{"compound": "NaInZrSe3", "space_group": "P21/m", "method": "r2SCAN", "heat of formation [eV atom⁻¹]": -1.2}
{"compound": "Ca2SnF8", "space_group": "C2/m", "method": "r2SCAN", "heat of formation [eV atom⁻¹]": -3.6}
{"compound": "ordered Ga0.75Al0.25P0.5As0.5", "space_group": "Pmm2", "method": "r2SCAN", "heat of formation [eV atom⁻¹]": -0.5}
{"compound": "TiS", "space_group": "P-6m2", "method": "r2SCAN", "heat of formation [eV atom⁻¹]": -1.7, "lab value": "TiS (P63/mmc): formation enthalpy = -269.8 kJ/mol, or -1.398 eV/atom (thermochemical tables of Kubaschewski et al.)"}